| compound | space group | system | functional | remark | result | measured |
|---|---|---|---|---|---|---|
| Sc$_{2}$PbSnO$_{6}$ | #146 | (0001)-plane biaxial strain: +3% | optB88-vdW | - | volume 13.7 Å³ per atom | - |
| ScY$_{3}$Ag$_{2}$ | #123 | - | GGA-PBEsol | - | elastic constant C33 79.62 GPa; elastic constant C44 39.24 GPa; Drude plasma energy (mean over directions) 3.156 eV; Drude plasma energy (in the basal plane) 3.669 eV; resistivity times mean free path, ρλ (mean over directions) 16.60 10⁻¹⁶ Ω m²; resistivity times mean free path, ρλ (in the basal plane) 12.47 10⁻¹⁶ Ω m² | - |
| ordered Sr$_{0.5}$Ca$_{0.5}$Ag$_{2}$ | #8 | - | HSE | - | volume 25.2 Å³ per atom | - |
| La$_{2}$S$_{3}$ | #148 | - | GGA-PBEsol | without LO-TO splitting | top optical phonon 306 cm⁻¹ | - |
| In2Al3AsSb4 | R3m | - | HISS | - | theoretical smallest direct gap 0.741 eV; hole mass (harmonic mean over directions) 0.168 m_e | - |
| Cd$_{6}$SSe$_{2}$Te$_{3}$ | #6 | - | AM05 | doubtful: it includes the strain energy of another functional's geometry | energy of formation -0.48 eV per atom | - |
| SrAuIn | #2 | - | HISS | - | volume 27.0 Å³ per atom | - |
| TiNiSi | #186 | - | HSE | - | energy of formation -0.85 eV per atom | - |
| CsYHgBr$_{6}$ | #149 | external pressure of 1 GPa | r²SCAN | - | volume 37.8 Å³ per atom | - |
| Sc$_{4}$As$_{3}$Se | #65 | using the Sc$_{4}$Sb$_{3}$Se cell parameters | GGA-PBEsol | - | lowest optical phonon at the zone centre (negative if imaginary) 96.30 cm⁻¹ | - |
| Mo$_{2}$Co | #140 | using the Ta$_{2}$Co cell parameters | GGA-PBEsol | - | resistivity times mean free path, ρλ (along c) 8.296 10⁻¹⁶ Ω m² | - |
| Sn$_{2}$Ge$_{5}$C | #35 | (100)-plane biaxial strain: +1.6% | r²SCAN | - | longest distance from Ge to its first shell of neighbours 2.618 Å; strain normal to the (100) plane -0.926 % | - |
| K$_{2}$SnSeTe | #11 | - | HSE | - | volume 39.9 Å³ per atom | - |
| PNO2F6 | Cmmm | at 1.5 GPa | rVV10 | - | volume 11.1 Å³ per atom | - |
| LaInO$_{3}$ | #194 | - | SevenNet-0 (machine-learned potential) | - | volume 16.1 Å³ per atom | LaInO3 (Pnma): volume = 13.97 Å³/atom (295 K, diffraction) |
| gurimite (Ba$_{3}$V$_{2}$O$_{8}$) | - | (0001)-plane biaxial strain: -1.5% | TM | - | energy relative to the unstrained cell 3.111 meV/atom; mean in-plane stress, positive in tension -2.016 GPa | - |
| CuIn$_{4}$AlTe$_{8}$ | #111 | - | r²SCAN | - | lowest optical phonon at the zone centre (negative if imaginary) 36.37 cm⁻¹ | - |
| two-layer pseudowollastonite (CaSiO$_{3}$) | - | - | MACE-MPA-0 (machine-learned potential) | - | volume 13.8 Å³ per atom | volume = 13.27 Å³/atom (diffraction) |
| TiTa$_{3}$Zr$_{2}$N$_{6}$ | #155 | - | r2SCAN+SOC | - | density of states within about 0.4 eV of the Fermi level 0.384 states/eV per atom | - |
| RuCo2Al3 | P4/mmm | - | HSE | - | theoretical band gap 0.00 eV | - |
| Cu$_{2}$Au | #71 | - | rMS-RPBEl | - | density of states within about 0.2 eV of the Fermi level 0.277 states/eV per atom; mean Fermi velocity 9.871 10⁵ m/s | - |
| Rb$_{2}$YScSe$_{4}$ | #10 | - | MS2 | - | hole mass (harmonic mean over directions) 0.462 m_e | - |
| ordered ZnS$_{0.2}$Te$_{0.8}$ | #160 | - | Stillinger-Weber (force field) | - | shear modulus (Hill average) 26.78 GPa; Young's modulus (Hill average) 71.17 GPa; elastic constant C11 115.6 GPa; elastic constant C12 57.09 GPa; elastic constant C13 45.33 GPa; elastic constant C33 101.3 GPa | - |
| CaPdTe | #109 | - | PET-OMAD-S (machine-learned potential) | - | lowest optical phonon at the zone centre (negative if imaginary) 36.83 cm⁻¹ | - |
| Ti$_{6}$AlSiC$_{4}$ | #187 | - | GGA-PBEsol | - | resistivity at 300 K 23.5 μΩ cm | - |
| Ga$_{3}$AlN$_{2}$Sb$_{2}$ | #160 | - | GGA-PBEsol | - | density of states within about 0.2 eV of the Fermi level 0.390 states/eV per atom; shear modulus (Hill average) 11.82 GPa; Young's modulus (Hill average) 33.20 GPa; elastic constant C11 64.71 GPa; elastic constant C12 38.08 GPa; elastic constant C13 65.13 GPa | - |
| A15 Mo$_{3}$Sn | - | - | DFT-LDA | - | energy of formation 0.01 eV per atom | - |
| Ca2La2Zn | Cmcm | - | GGA-PBEsol | - | density of states within about 0.4 eV of the Fermi level 1.208 states/eV per atom; highest zone-centre vibration of the computed cell 171.9 cm⁻¹; energy of mixing from Ca4Zn and La4Zn in the I4/mmm structure 61.85 meV/atom | - |
| Tl$_{3}$VO$_{4}$ | #44 | under uniaxial strain of -1.5% in the [100] direction | r2SCAN+SOC | - | theoretical band gap 2.69 eV | - |
| ilmenite-type CdSnO$_{3}$ | - | (10$\bar{1}$0) biaxial strain, ε$_{∥}$ = +2.4%, ε$_{⊥}$ = 0 | r²SCAN | - | static permittivity 13.5 | - |
| HfZrZn2 | Fm-3m | - | RPA@r2SCAN | - | energy of formation -0.23 eV per atom | - |
| CdHfSb | #129 | - | GGA-PBEsol | - | lowest optical phonon at the zone centre (negative if imaginary) 69.67 cm⁻¹ | - |